Calculated properties

Formula & Symmetry & Case & Theory & Remark & Result & expt. \\
\hline
Ni3Pb2S2 & R-3m & +3% biaxial strain in the (0001) plane, other dimensions held & GGA-PBE & doubtful: so small a gap may close between the k-points & calculated VBM–CBM gap 0.05 eV & - \\
Hf1 O8 Ti1 Zr2 & C222 & (001)-plane biaxial strain: -3% & DFT-LDA & - & average volume per atom 12.8 Å³ per atom & - \\
anti-Ruddlesden-Popper Ca$_4$Sb$_2$O & I4/mmm & (001)-plane biaxial strain: -1% & PET-OMat-S (machine-learned potential) & - & energy relative to the unstrained structure 1.701 meV per atom; average in-plane stress (tensile positive) -1.060 GPa & - \\
TiMoN2 & R-3m & - & GGA-PBE & - & formation enthalpy -0.95 eV per atom & - \\
SrHfBi2Sb4 & P4/mmm & +2% biaxial strain in the (001) plane & GGA-PBEsol & - & average volume per atom 27.5 Å³ per atom & - \\
Hf1 O5 W1 & I4mm & - & GGA-PBE & - & calculated smallest direct gap 1.596 eV & - \\
Al1 N3 Sc2 & P-3m1 & - & HSEsol & - & calculated VBM–CBM gap 1.36 eV & - \\
Ba1 Hf2 O6 Sr1 & P4/mmm & uniaxial strain ε = +1% along [001] & GGA-PBE & - & electron effective mass 0.49 m0 & - \\
W2C & P-31m & +2.4% biaxial strain in the (10-10) plane & r²SCAN & - & calculated VBM–CBM gap 0.00 eV & unstrained W2C (orthorhombic, Pbcn): band gap = 0 eV (metallic, no gap) \\
Se & P3$_1$21 & - & AM05 & - & calculated VBM–CBM gap 0.42 eV & band gap = 1.74 eV \\
Ba1 Ga1 La1 O4 & I4mm & - & PW91 & - & electron effective mass 0.69 m0 & - \\
S1 Si1 Zr1 & P4/nmm & (001)-plane biaxial strain: -2.4% & GGA-PBEsol & without LO-TO splitting & highest phonon wavenumber at q = 0 (without LO–TO splitting) 411 cm^-1 & unstrained S1 Si1 Zr1 (tetragonal PbFCl-type, P4/nmm): highest zone-centre phonon = 347 cm⁻¹ (single crystal, 300 K, Raman spectroscopy) \\
Bi2 O6 Sr1 Ti1 & R32 & - & SevenNet-l3i5 (machine-learned potential) & - & lowest zone-centre optic mode frequency (negative when imaginary) -261.0 cm^-1 & - \\
C5 Ge2 Si3 & P3m1 & (0001)-plane biaxial strain: +3% & PET-OMat-S (machine-learned potential) & - & average volume per atom 11.8 Å³ per atom & - \\
Ca1 Fe4 Sc1 & F-43m & - & rev-vdW-DF2 & - & D(E) averaged from about 0.2 eV below to about 0.2 eV above E$_F$ 0.857 states/eV per atom; spin polarization near the Fermi level -20.58 %; largest atomic spin magnetic moment 1.544 Bohr magnetons & - \\
B2 ScAl & Pm-3m & (001) plane strained biaxially by +2.4%, remaining dimensions unchanged & GGA-PBE & - & D(E) averaged from about 0.2 eV below to about 0.2 eV above E$_F$ 0.465 states/eV per atom; Fermi-surface average of v$_F$ 4.567 10⁵ m/s; energy relative to the unstrained structure 10.68 meV per atom; average in-plane stress (tensile positive) 3.458 GPa & - \\